Computed values

Calculations on In3AlSbP3 (space group Pmm2) with HSE06 yield a computed minimum direct energy gap of 0.985 eV. Calculations on Ru2Co (space group P-3m1) with LAK yield a mean density of states in a window of roughly ±0.2 eV centred on EF of 0.930 states/eV per atom, an average vF of 4.754 10⁵ m/s, a degree of spin polarisation around EF of -10.51 % and a largest local magnetic moment (spin contribution) of 2.102 Bohr magnetons. With PBEsol, we obtain for LaTaO2Te2 (space group R-3m) a cell volume per atom of 19.6 Å³/atom. With PET-OMat-S (machine-learned potential), we obtain for PtAgCuCo (space group Pmmm) a K0 of 144 GPa. Calculations on ordered SnS0.5Se1.5 (space group P3m1) (constrained to the W2SSe3 lattice) with PBE+D3(BJ)+SOC yield a mean density of states in a window of roughly ±0.2 eV centred on EF of 0.535 states/eV per atom. Calculations on ordered ZnS0.5Se0.5 (space group Amm2) with r²SCAN (remark: doubtful: the gap is so narrow that the bands may be crossed or inverted) yield a computed electronic band gap of 0.11 eV. Calculations on a 2D sheet of GaS with r²SCAN yield a lowest optical phonon frequency at Γ (imaginary shown as negative) of 59.95 cm^-1. With SevenNet-l3i5 (machine-learned potential), we obtain for Cu2BrI (space group Pmc21) a cell volume per atom of 25.7 Å³/atom. With RPBE, we obtain for Pt3PdGe4 (space group Pm) (uniaxial strain ∥ [010]: +2%) a mean density of states in a window of roughly ±0.2 eV centred on EF of 0.265 states/eV per atom. With AM05, we obtain for LaN (space group Fm-3m) (on the lattice of LaO) a K0 of 172 GPa. When LaN (rocksalt (B1), Fm-3m) is measured, the bulk modulus is 135 GPa (powder, 300 K, high-pressure XRD). With rigid-ion Morse (force field), we obtain for Ba2TiSnO6 (space group P4mm) (ε_biax = -2% in the (001) plane) (remark: doubtful) a ΔE vs. the undeformed cell of 9.400 meV per atom and a mean in-plane stress σ∥ (positive = tensile) of -5.817 GPa. With PET-OMat-S (machine-learned potential), we obtain for Al2NP (space group P3m1) a cell volume per atom of 15.2 Å³/atom. With r²SCAN, we obtain for ordered Sn1.5Si0.5C (space group P3m1) (at a pressure of 3 GPa) a cell volume per atom of 18.2 Å³/atom. With GW (G0W0@PBE), we obtain for SiC (space group P3m1) a computed electronic band gap of 2.59 eV. In experiments on SiC (phase not stated), the band gap is 3.2 eV. With PBE+U, we obtain for a 2D sheet of CrOBr a magnetic moment of 1.00 μB/atom. Calculations on KInP2S7 (space group C2) with PBEsol yield a conduction-band effective mass of 1.32 m_0. Calculations on Nb3Co3SnGeSi2 (space group Pm) with PET-OMat-S (machine-learned potential) yield a cell volume per atom of 15.8 Å³/atom. With PBE, we obtain for hexagonal-diamond Ge a modulus of rigidity (Hill average) of 41.11 GPa, a Hill-averaged Young's modulus of 96.13 GPa, an elastic constant C11 of 104.5 GPa, an elastic constant C12 of 15.79 GPa, an elastic constant C13 of 16.40 GPa and an elastic constant C33 of 132.3 GPa. When Ge (Fd-3m) is measured, the shear modulus is 52 GPa (300 K, sqrt(C44(C11-C12)/2) from single-crystal constants) and the Young's modulus is 131.9 GPa (298 K). With PET-OMAD-S (machine-learned potential), we obtain for Hf2NbMoN4 (space group P-6m2) a cell volume per atom of 10.7 Å³/atom. With WC, we obtain for PdNiSi2 (space group P21/m) (ε_biax = -0.75% in the (001) plane) a mean density of states in a window of roughly ±0.4 eV centred on EF of 0.287 states/eV per atom. Calculations on CsCl-type RuAl with r²SCAN yield a mean density of states in a window of roughly ±0.2 eV centred on EF of 0.746 states/eV per atom and an average vF of 5.871 10⁵ m/s. Calculations on ordered Cu3Sn0.5Si0.5 (space group Pmm2) with PET-OMAD-S (machine-learned potential) yield a formation energy of -0.05 eV/atom. Calculations on CaMg2Sb2 (space group P-3m1) with PBE0@PBE yield a computed electronic band gap of 1.94 eV. With r²SCAN, we obtain for AgAu2Sn (space group F-43m) a mean density of states in a window of roughly ±0.2 eV centred on EF of 0.273 states/eV per atom and an average vF of 9.788 10⁵ m/s.